DFT results

[DFT (PBEsol)] Ag6Te2Se6BrCl [R3m]: volume per atom = 27 Å³/atom
[MACE-MPA-0 (machine-learned potential)] PdCo2Sn4 [P-1]: volume per atom = 19 Å³/atom
[DFT (PBEsol)] AlB3P2As2 [P3m1]: volume per atom = 14 Å³/atom
[DFT (PBEsol)] Ir2Rh3Pt2 [P-1]: volume per atom = 14 Å³/atom
[PET-OMAD-S (machine-learned potential)] NbRu5Al4 [P4/mmm]: volume per atom = 14 Å³/atom
[DFT (r2SCAN)] RuPd3Si4 [Pm]: volume per atom = 14 Å³/atom
[bond-order (force field)] ordered Cd0.25Zn0.75Te [R3m]: volume per atom = 29 Å³/atom
[EAM (force field)] Ta3TiMo5 [Cm]: volume per atom = 16 Å³/atom
[PET-MAD-S 1.6 (machine-learned potential)] KMnO4 [Pnma]: volume per atom = 16 Å³/atom; vs experiment: volume = 16.20 Å³/atom (diffraction)
[SevenNet-0 (machine-learned potential)] NiPd2Zn3 [P4/mmm] (remark: doubtful: it relaxed to a cell whose proportions differ from the given one's by over 8%): volume per atom = 14 Å³/atom
[DFT (r2SCAN)] Cr3Mo3Ge2 [R32]: volume per atom = 13 Å³/atom
[DFT (PBEsol)] TmAu2 [I4/mmm]: volume per atom = 20 Å³/atom; vs experiment: volume = 19.69 Å³/atom (diffraction)
[DFT (r2SCAN)] BaRh3Ge2 [P6/mmm]: volume per atom = 18 Å³/atom
[DFT (r2SCAN)] NbSiSb [P4/nmm]: volume per atom = 18 Å³/atom
[SevenNet-l3i5 (machine-learned potential)] Cr3Mn4 [I4/mmm]: volume per atom = 11 Å³/atom
[DFT (PBEsol)] RuAl2 [I4/mmm]: volume per atom = 14 Å³/atom
[DFT (r2SCAN)] Cu2ZnAlTe4 [Fmm2]: volume per atom = 27 Å³/atom
[DFT (r2SCAN)] post-perovskite CaIrO3: volume per atom = 11 Å³/atom; vs experiment: volume = 11.34 Å³/atom (diffraction)
[N12] Ga2Al3Sb4P [Cm]: volume per atom = 27 Å³/atom
[B3PW91] BaAsP2 [P-1]: volume per atom = 26 Å³/atom
[PET-OMAD-S (machine-learned potential)] Sc3Sb2S [P-3m1]: volume per atom = 22 Å³/atom
[SevenNet-0 (machine-learned potential)] NbMoCo4 [P-3m1]: volume per atom = 12 Å³/atom
[r2SCAN+rVV10] CrRh [Cmmm]: volume per atom = 13 Å³/atom
[hybrid DFT (HSE06)] K2AgAuSeS [Cm]: volume per atom = 27 Å³/atom